We ran DFT (PBEsol) on wurtzite GaP and found that its average volume per atom is 20.1 Å³/atom. In the lab, GaP (F-43m) shows a volume of 20.24 Å³/atom (diffraction).